Computed values

compound  space group  case  method  remark  result  observed
Fe  -  (111)-cut slab, with a thickness of about 10 Å  PBEsol  doubtful  electronic density of states near the Fermi level (within about 0.2 eV) 1.658 states/eV per atom; spin polarization around the Fermi energy 7.12 %; largest on-site spin moment 1.390 μ_B  -
Cd2P3Cl  C2/c  -  PBE  -  cell volume per atom 23 Å³/atom  Cd2P3Cl (Cc): volume 22.13 Å³/atom (diffraction)
face-centered cubic Au  -  (111)-oriented surface, 16.5 Å thick  r²SCAN+D3(BJ)  -  work function φ 5.1 eV  work function 5.3 eV (single crystal, (111) face)
hexagonal-diamond Ge  -  (11-20)-oriented surface, film thickness: 10.0 Å, termination: H  HSEsol  -  electron affinity (EA) 3.2 eV  -
intermetallic MnCo7  R-3m, #166  substitutional Al impurity at the Co site (site 1 of 4), substituted fraction x = 1/28  PBEsol  -  electronic density of states near the Fermi level (within about 0.4 eV) 1.297 states/eV per atom; spin polarization around the Fermi energy -57.54 %; net spin magnetic moment per cell 56.8 μ_B; largest on-site spin moment 2.684 μ_B  -
gallium aluminum oxide (GaAlO3)  R3c, #161  substitutional Si impurity at the Al site, substituted fraction x = 1/8  PBE  doubtful: it includes the strain energy of another functional's geometry  ΔE_sub 3.3 eV  -
ordered Hf0.8Ti0.2C  C2/m, #12  substitutional Mn impurity at the Hf site (site 2 of 2), substituted fraction x = 1/12  MACE-MPA-0 (machine-learned potential)  -  ΔE_sub 3.6 eV  -
MgZn2S3  -  (010) film, about 12 Å thick ({110} on the underlying cubic axes), with Se for the outermost S  LDA  -  electron affinity (EA) 3.7 eV  -
wolframite-type MgWO4  P2/c, #13  (010)-oriented surface, 11.5 Å thick  PBE  -  mean nearest-neighbour (NN) spacing 1.870 Å; slab thickness between the outermost nuclei 10.13 Å; shortest interatomic distance 1.791 Å  -
intermetallic VCoCu  I4mm, #107  (100)-oriented surface, 7.5 Å thick  LDA  -  work function φ 4.1 eV  -
HfCl4  P-1  neutral Cl vacancy (2-fold site), 30-atom cell  LDA  -  net spin magnetic moment per cell 1 μ_B; largest on-site spin moment 0.449 μ_B  -
manganese rhodium arsenide (MnRhAs)  P-62m, #189  substitutional Cu impurity at the Rh site, 16.7% Cu doping  SCAN  -  electronic density of states near the Fermi level (within about 0.4 eV) 0.470 states/eV per atom; spin polarization around the Fermi energy -11.30 %; net spin magnetic moment per cell 21 μ_B; largest on-site spin moment 3.764 μ_B  -